## AuAgBa4O6 [Cmcm]
r2SCAN results
calculated smallest same-k valence-to-conduction gap with SOC: 2.34 eV

## digallium pentatelluride [C2/m]
r²SCAN+rVV10 results
calculated smallest same-k valence-to-conduction gap with SOC: 0.79 eV
lab value: Ga2Te5 (I4/m): smallest direct gap = 1.36 eV (film, optical absorption corrected for scattering)

## Ba4SbPO [I4mm]
r²SCAN+rVV10 results
calculated smallest same-k valence-to-conduction gap with SOC: 0.79 eV

## Ba2OI2 [Ibam]
r²SCAN+rVV10 results
calculated smallest same-k valence-to-conduction gap with SOC: 3.29 eV